{"compound": "Nb-Ru-Mo compound NbRuMo2", "space_group": "Fm-3m", "method": "PET-OMat-S (machine-learned potential)", "longitudinal wave velocity of the polycrystalline aggregate [km s⁻¹]": 5.739, "shear sound speed (polycrystalline) [km s⁻¹]": 2.851, "elastic Debye temperature θ_D [K]": 378.7}
{"compound": "Co-Ni-Pd compound CoNi4Pd5", "space_group": "P-6m2", "method": "DFT (PBEsol)", "remark": "doubtful", "unit-cell edge length c [Å]": 20.91}
{"compound": "Pd-Ni-Ag compound PdNiAg2", "space_group": "Pmmm", "system": "ferromagnetic (001) planes stacked antiferromagnetically", "method": "DFT (PBE)", "net magnetic moment μ [Bohr magnetons per atom]": 0.00}
{"compound": "S2Se4Sn3", "space_group": "C2/m", "method": "DFT-LDA", "remark": "doubtful: it includes the strain energy of another functional's geometry", "ΔE_f [eV/atom]": -0.38}
{"compound": "B2S2Te", "space_group": "I4_1md", "method": "mBJ", "electron effective mass m* [m₀]": 1.11}
{"compound": "Al2As3In2N", "space_group": "R3m", "method": "DFT-LDA", "ρ [g/cm3]": 5.005, "mean NN distance [Å]": 2.337, "cell parameter a [Å]": 3.926, "unit-cell edge length c [Å]": 38.95, "average distance from the N site to its 4 nearest neighbors [Å]": 2.282}
{"compound": "Au-Cu-Sn compound AuCuSn2", "space_group": "P-3m1", "system": "uniaxial [1-100] strain of -1.5%", "method": "DFT (PBE)", "remark": "doubtful: the k-mesh, or the interpolation on it, may be too coarse", "density of states N(E) averaged over approximately E_F ± 0.2 eV [states/eV per atom]": 0.342, "mean Fermi velocity ⟨v_F⟩ [10⁵ m/s]": 11.03}
{"compound": "sodium bismuth oxide (NaBiO2)", "space_group": "C2/c", "system": "uniaxial [001] strain of -1.5%", "observed": "unstrained NaBiO2 (C2/c): volume 15.60 Å³/atom (diffraction)", "method": "MACE-MPA-0 (machine-learned potential)", "volume [Å^3/atom]": 15.9}